Calculated properties

orthorhombic S [Pmma, no. 51] by DFT (PBE) → bulk modulus K 19 GPa; vs measured: S (orthorhombic, Fddd): bulk modulus = 7.7 GPa
bcc Fe [Im-3m], started as bcc by DFT (PBE) → bulk modulus K 188 GPa; vs measured: bulk modulus = 168 GPa (bcc)
rock-salt NbC [Fm-3m] by DFT-LDA → bulk modulus K 337 GPa; vs measured: bulk modulus = 300 GPa (room-temperature experiment of Brown et al. 1966)
tetragonal InAl2P2As [I-4m2, no. 119], in the InGa2P2As lattice by DFT (PBEsol) → bulk modulus K 77 GPa
tetragonal VTaC2 [P4/mmm, no. 123] by AM05 → bulk modulus K 331 GPa
zinc-blende SiGe [F-43m] by SevenNet-l3i5 (machine-learned potential) → bulk modulus K 79 GPa
tetragonal B2Te5 [I4/m, no. 87] by PET-OMAD-S (machine-learned potential) → bulk modulus K 30 GPa
rhombohedral Y3AlO6 [R3, no. 146] by DFT (PBEsol) → bulk modulus K 153 GPa
B2 RbF by MACE-MPA-0 (machine-learned potential) → bulk modulus K 36 GPa; vs measured: RbF (Fm-3m): bulk modulus = 27.7 GPa (295 K, average of room-temperature measurements in Landolt-Börnstein)
tetragonal MnCoPd6 [P4/mmm, no. 123] by MACE-MPA-0 (machine-learned potential) → bulk modulus K 149 GPa
trigonal Na2MnN2 [P-3m1, no. 164] by SevenNet-l3i5 (machine-learned potential) → bulk modulus K 59 GPa
neighborite (NaMgF3) by DFT (PBEsol) → bulk modulus K 72 GPa; vs measured: bulk modulus = 81 GPa (orthorhombic perovskite, powder, XRD equation of state)
CuAu-ordered InGaSb2 by r2SCAN meta-GGA → bulk modulus K 47 GPa
cubic AgCuPdAl [F-43m, no. 216] by DFT (PBEsol) → bulk modulus K 154 GPa
orthorhombic CoAuSi2 [Pmn2_1, no. 31] by MACE-MPA-0 (machine-learned potential) → bulk modulus K 157 GPa
rhombohedral CoPt2Cu2 [R3m, no. 160] by EAM (force field) → bulk modulus K 177 GPa
monoclinic YGaScN3 [Cm, no. 8] by PET-OMAD-S (machine-learned potential) → bulk modulus K 136 GPa